DFT results

hexagonal potassium scandium oxide KSc5O2 (P-6m2, #187) by a learned potential, on slabs that it relaxed and DFT didn't => surface area share of the dominant form in the equilibrium morphology (slabs relaxed by ML potential, not DFT) 64 %, elongation of the equilibrium crystal shape from slabs relaxed with a machine-learned potential rather than DFT 1, ECS sphericity from MLFF-relaxed slabs without DFT relaxation 0.72
orthorhombic cadmium zinc tin nitride CdZnSn2N4 (Pmn2_1, #31) by r2SCAN+rVV10 => shear modulus μ 58 GPa, elastic modulus (E) 155 GPa
TiSn6O8 (I-4) by HSE06 => calculated direct band gap 2.90 eV
NbWB (Cmcm), (150) surface by r2SCAN => WF 4.66 eV
orthorhombic V3RuPd4 intermetallic (Pmmm, #47) by r2SCAN => total magnetic moment per atom 0.00 Bohr magnetons per atom
tetragonal Li2HgZn2SnS6 (P-4, #81) by HSE06 => calculated energy band gap 2.63 eV
orthorhombic La4O4SeS2 (101) (Amm2, #38) by r2SCAN => surface energy per unit area 0.72 J/m2
monoclinic gadolinium boride Gd2B5 (P2_1/c, #14) by r2SCAN => compression modulus 127 GPa
rhombohedral potassium calcium iodide K4CaI6 (R-3c, #167) by r2SCAN+rVV10 => ΔE_f -1.73 eV per atom
orthorhombic In7AsP6 (Cmc2_1, #36) by r2SCAN+rVV10 => ΔE_f -0.35 eV per atom
RuOs3 (Pmmn) by r2SCAN => ΔE_f -0.01 eV per atom
cubic sodium aluminum germanide Na4Al3Ge20 (Pm-3n, #223) by r2SCAN+rVV10 => mean atomic volume 22.5 Å^3/atom
monoclinic zinc hafnium zirconium nitride Zn3HfZr5N9 (Cm, #8), neutral zinc vacancy defect by r2SCAN => vacancy-induced change in total magnetic moment 0.00 Bohr magnetons
tetragonal K2PdSi5S12 (P4/mbm, #127), phosphorus replacing sulfur by the study of a defect (r2SCAN, against HSE06's band edges) => photon energy at the acceptor emission maximum 1.47 eV, defect formation energy at mid-gap under the most favorable growth conditions 2.12 eV
monoclinic Co2Al9 intermetallic (P2_1/c, #14) by r2SCAN => root-mean-square band velocity at E_F 4.81 10⁵ m/s, intraband plasma frequency for a-axis polarisation 3.84 eV, plasma frequency along the b axis 2.41 eV, c-axis plasma frequency 3.02 eV
triclinic EuAg23MgRh7F48 (P1, #1) by r2SCAN => mean atomic volume 13.7 Å^3/atom
tetragonal CsSc3ReRuSn (001) (I4/mmm, #139) by r2SCAN => WF 1.06 eV
tetragonal NbMnFe2Sn8 intermetallic (P422, #89) by r2SCAN+rVV10 => D_calc 8.22 g/cm³, formation energy ΔE_cp relative to the most competing phases 76 meV/atom, cohesive energy per atom 3.96 eV per atom, Fermi-level density of states 0.43 per eV per atom
Cd2SnSF4 (R-3m) by r2SCAN => mean atomic volume 16.1 Å^3/atom
Mn2TaN3 (Cmc21) by HSE06 => calculated energy band gap 2.69 eV
rhombohedral cadmium zinc sulfide CdZn3S4 (R3m, #160) by HSE06 => calculated direct band gap 2.71 eV, calculated band gap with SOC 2.68 eV [experiment: Cd0.25Zn0.75S (alloy, P63mc): band gap = 3.2 eV (film, optical absorption)]
tetragonal iron nickel boride FeNiB (P4/mbm, #127) by r2SCAN => mean atomic volume 8.9 Å^3/atom
TlBaF5 (R-3), interstitial Ag by r2SCAN (remark: may include the filling of a band) => binding energy of a single interstitial Ag atom 0.48 eV
monoclinic Sc2Zr4GeSe12 (C2/m, #12) by r2SCAN => shear modulus μ 24 GPa, elastic modulus (E) 58 GPa